{"compound": "Al6CuLa", "space_group": "P4/mmm", "method": "DFT (r2SCAN)", "volume [Å³/atom]": 19.1}
{"compound": "NaP2S6Sb", "space_group": "P21", "method": "r²SCAN+rVV10", "volume [Å³/atom]": 22.7}
{"compound": "ordered CdSe0.8S0.2", "space_group": "P3m1", "method": "r²SCAN+rVV10", "volume [Å³/atom]": 27.7}
{"compound": "HgRb2SnTe4", "space_group": "I-42m", "method": "DFT (r2SCAN)", "volume [Å³/atom]": 37.4, "observed": "volume = 35.31 Å³/atom (100 K, diffraction)"}
{"compound": "Er3Te2Tl", "space_group": "C2/m", "method": "r²SCAN+rVV10", "volume [Å³/atom]": 28.4}
{"compound": "Al6Ni5", "space_group": "Immm", "method": "DFT (r2SCAN)", "volume [Å³/atom]": 12.5}
{"compound": "Al8LuMn4", "space_group": "I4/mmm", "method": "DFT (r2SCAN)", "volume [Å³/atom]": 15.2}
{"compound": "BeAl2SiN4", "space_group": "Pc", "method": "DFT (r2SCAN)", "volume [Å³/atom]": 9.3}
{"compound": "12R-Ba4O12Ru3Zr", "method": "DFT (r2SCAN)", "volume [Å³/atom]": 14.1}
{"compound": "Cu3SSe3Ta", "space_group": "R3m", "method": "DFT (r2SCAN)", "volume [Å³/atom]": 22.2}
{"compound": "ilmenite-type calcium metastannate", "method": "DFT (r2SCAN)", "volume [Å³/atom]": 13.4, "observed": "volume = 13.29 Å³/atom (diffraction)"}
{"compound": "CrSe5Sr3", "space_group": "P63/mcm", "method": "DFT (r2SCAN)", "volume [Å³/atom]": 25.1}